Calculations on ZrSc2Pt3Zn3 [Amm2] with PBEsol yield a V/N of 17 Å^3/atom.
With r2SCAN, we obtain for Sc3RuGa2Al3 [P-62m] a V/N of 18 Å^3/atom.
With PBEsol, we obtain for Cu2CdTiSe2Te2 [Fmm2, No. 42] a V/N of 25 Å^3/atom.
With PBEsol, we obtain for BaPbFeNbO6 [F-43m, No. 216] a V/N of 13 Å^3/atom.
Calculations on Cd2HgS2Te [I-4m2] with SevenNet-l3i5 (machine-learned potential) yield a V/N of 30 Å^3/atom.
Calculations on Hf2Nb2CN2 [Imm2, No. 44] with PET-MAD-S 1.6 (machine-learned potential) yield a V/N of 13 Å^3/atom.
Calculations on LaY4Al2 [R-3m, No. 166] with PBEsol yield a V/N of 27 Å^3/atom.
Calculations on ordered Ta0.5Nb1.5S5 [P1, No. 1] with PET-OMAD-S (machine-learned potential) yield a V/N of 20 Å^3/atom.
Calculations on Ba4Mg4Ag4AlGa3 [R3m, No. 160] with r2SCAN yield a V/N of 29 Å^3/atom.
Calculations on CsI2Br [Pnma, No. 62] with r2SCAN yield a V/N of 45 Å^3/atom.
Calculations on Au5Ga2Sn2 [P-1, No. 2] with optPBE-vdW yield a V/N of 21 Å^3/atom.
With PBEsol, we obtain for Y2ZrAs3 [I4/mmm, No. 139] a V/N of 22 Å^3/atom.
With r2SCAN, we obtain for Ni3Fe2Cu3 [Cmmm] a V/N of 11 Å^3/atom.
Calculations on Ti2ZrMoSe7Te [Pm] with r²SCAN+rVV10 yield a V/N of 23 Å^3/atom.
With SevenNet-0 (machine-learned potential), we obtain for Pd2Cu2InSn [I4mm, No. 107] a V/N of 17 Å^3/atom.
With MACE-MPA-0 (machine-learned potential), we obtain for ScZr2Ni2 [P4/mbm, No. 127] a V/N of 18 Å^3/atom.
With revTPSS, we obtain for TiGe2O6 [C222, No. 21] a V/N of 18 Å^3/atom.
With r2SCAN, we obtain for SnTe [P63/mmc, No. 194] a V/N of 33 Å^3/atom. When SnTe (Fm-3m) is measured, the volume is 31.11 Å³/atom (diffraction).
Calculations on BeZnS2 [Pna21] with PET-OMAD-S (machine-learned potential) yield a V/N of 16 Å^3/atom.
With PBEsol, we obtain for Fe3InSn2 [Cmmm, No. 65] (remark: not the ground state) a V/N of 17 Å^3/atom.
With HISS, we obtain for Ir2Rh3NiPt [P-1, No. 2] a V/N of 13 Å^3/atom.
With HSE06+D3(BJ), we obtain for Li2IrI3Br3 [P1, No. 1] a V/N of 26 Å^3/atom.
With PBEsol, we obtain for Hf2TlC MAX phase a V/N of 17 Å^3/atom.
Calculations on Nb2CP MAX phase with PBEsol yield a V/N of 13 Å^3/atom.
With PET-OMAD-S (machine-learned potential), we obtain for Al5AsTe3Se [Imm2, No. 44] a V/N of 22 Å^3/atom.
Calculations on CsMoTeO6 [P312, No. 149] with r2SCAN yield a V/N of 18 Å^3/atom.
With r2SCAN, we obtain for Sc2Te3 [R-3c] a V/N of 31 Å^3/atom. Experimentally, Sc2Te3 (Fddd) has a volume of 29.41 Å³/atom (298 K, diffraction).
Calculations on Pt8CoAuZn6 [Cmmm, No. 65] with r2SCAN yield a V/N of 14 Å^3/atom.
With PBEsol, we obtain for Pb6Sn4S6Te3Se [Cm, No. 8] a V/N of 27 Å^3/atom.
Calculations on RhCoCuAl3 [Amm2, No. 38] with r2SCAN yield a V/N of 13 Å^3/atom.
With LDA, we obtain for Ga2Sn2Bi [P4/mbm, No. 127] a V/N of 24 Å^3/atom.
Calculations on HfW2O8 [C2/m] with rev-vdW-DF2 yield a V/N of 16 Å^3/atom.